First-principles data

## KAuF4 [I4/mcm]
LDA results
volume: 16 Å³/atom
expt.: volume = 17.01 Å³/atom (diffraction)

## lithium zinc thiophosphate [I-4], at 3 GPa
PET-MAD-S 1.6+D3(BJ) (machine-learned potential) results
volume: 19 Å³/atom
expt.: LiZnPS4 (I-4) at ambient pressure: volume = 20.96 Å³/atom (diffraction)

## bcc barium metal
PBEsol+SOC results
volume: 58 Å³/atom
expt.: volume = 62.50 Å³/atom (5 K, diffraction)

## β-molybdenum diboride [R-3m], (0001) in-plane biaxial strain of +0.5%
PET-OMat-S (machine-learned potential) results
volume: 9 Å³/atom
expt.: unstrained MoB2 (P6/mmm): volume = 8.36 Å³/atom (diffraction)

## F4KNa3 [Pm-3m]
PBEsol results
volume: 14 Å³/atom

## Ca3NSb [Pm-3m], -1% biaxial strain in the (111) plane
r²SCAN results
volume: 23 Å³/atom
expt.: unstrained Ca3NSb (Pm-3m): volume = 22.87 Å³/atom (diffraction)

## CMoW [P3m1]
PBEsol results
volume: 12 Å³/atom

## Nb2Mo3 [R-3m]
optB88-vdW results
volume: 17 Å³/atom

## As2Ga3N [I-4m2]
PBE results
volume: 19 Å³/atom

## CaF2-type Ga2Pt, (110) in-plane biaxial strain of +1%
PBEsol results
volume: 17 Å³/atom
expt.: unstrained Ga2Pt (Fm-3m): volume = 17.21 Å³/atom (diffraction)

## wurtzite indium(III) phosphide [P63mc]
GFN1-xTB (tight binding) results
volume: 27 Å³/atom
expt.: InP (F-43m): volume = 25.03 Å³/atom (diffraction)

## MoNb [Cmme]
r²SCAN results
volume: 17 Å³/atom

## alpha-copper indium diselenide
PBEsol+D3 results
volume: 24 Å³/atom
expt.: volume = 24.26 Å³/atom (diffraction)

## GaN2Y [P3m1]
PBEsol results
volume: 15 Å³/atom

## distrontium silicide [Pnma]
PBEsol results
volume: 32 Å³/atom
expt.: volume = 33.35 Å³/atom (diffraction)

## NNaOSi [R3m]
MACE-MPA-0 (machine-learned potential) results
volume: 18 Å³/atom